Calculations on the scandium indium gallium oxide ScInGa2O6 [R3, rhombohedral] with SevenNet-l3i5 (machine-learned potential) yield a ΔHf of -2.15 eV per atom. With PBEsol, we obtain for Bi8O8TeSe3 [C2/m] a ΔHf of -1.00 eV per atom. Calculations on the potassium cadmium antimonide KCdSb [P4/nmm, tetragonal] with r2SCAN yield a ΔHf of -0.52 eV per atom. Calculations on LiAgTaNbO6 [C2] with SevenNet-0 (machine-learned potential) yield a ΔHf of -2.22 eV per atom. With MACE-MPA-0 (machine-learned potential), we obtain for a 2D sheet of Sn2GeTe5Se a ΔHf of -0.08 eV per atom. Measurements on Na3P (P63/mmc) find a formation enthalpy of -32 kcal/mol (Na3As type). With LDA, we obtain for hexagonal Na3P [P63/mmc] a ΔHf of -0.40 eV per atom. With PBE+D3(BJ), we obtain for a 2D sheet of ordered In0.5Ga0.5S [R3m, rhombohedral] (1 layer) a ΔHf of -0.56 eV per atom. Calculations on intermetallic AuIn4 [Ccce, orthorhombic] with PBEsol yield a ΔHf of -0.13 eV per atom. Calculations on the magnesium zinc aluminum nitride Mg3Zn3Al4N8 [C2, monoclinic] with PBE+D3 (remark: doubtful: it includes the strain energy of another functional's geometry) yield a ΔHf of -0.77 eV per atom. With r2SCAN+rVV10, we obtain for Al2CO [P-6m2, hexagonal] (remark: doubtful: it includes the strain energy of another functional's geometry) a ΔHf of -1.44 eV per atom. Calculations on Y4HfZrO10 [Amm2] with SevenNet-0 (machine-learned potential) yield a ΔHf of -3.55 eV per atom. Calculations on the calcium palladium arsenide CaPd2As2 [I4/mmm, tetragonal] with SCAN (remark: doubtful: it includes the strain energy of another functional's geometry) yield a ΔHf of -0.82 eV per atom. Calculations on SiGeO4 [P1] with rVV10 (remark: doubtful: it includes the strain energy of another functional's geometry) yield a ΔHf of -2.15 eV per atom. Calculations on the yttrium aluminum oxide Y3AlO6 [Cmc21, orthorhombic] with SevenNet-0 (machine-learned potential) yield a ΔHf of -3.46 eV per atom. With PBE, we obtain for the lanthanum yttrium lutetium oxide La2YLuO6 [Cm, monoclinic] a ΔHf of -3.48 eV per atom. Calculations on Tl3AsSeS2 [Cm] with r2SCAN yield a ΔHf of -0.40 eV per atom. With PBEsol, we obtain for a 2D sheet of In2Ga2Te3Se a ΔHf of -0.32 eV per atom. With LDA, we obtain for the tantalum lead sulfide TaPbS2 [P63/mmc, hexagonal] a ΔHf of -1.04 eV per atom. Calculations on a 2D sheet of thallium indium iodide TlIn2I3 with PET-OMAD-S (machine-learned potential) yield a ΔHf of -0.53 eV per atom. Calculations on GeC5Si2 [Cm, monoclinic] with PET-OMAD-S (machine-learned potential) yield a ΔHf of 0.26 eV per atom. With PBEsol, we obtain for SrCaZnN2 [Cmcm] a ΔHf of -0.71 eV per atom. With MACE-MPA-0 (machine-learned potential), we obtain for V4Co3Ni5Sn4 [P-43m] a ΔHf of -0.09 eV per atom. Calculations on NaLiTaNbO6 [R3, rhombohedral] with r2SCAN yield a ΔHf of -2.83 eV per atom. Measurements on PtGe (Pnma) find a formation enthalpy of -90.79 kJ/mol (direct synthesis calorimetry). Calculations on MnP-type PtGe with MACE-MPA-0 (machine-learned potential) yield a ΔHf of -0.49 eV per atom.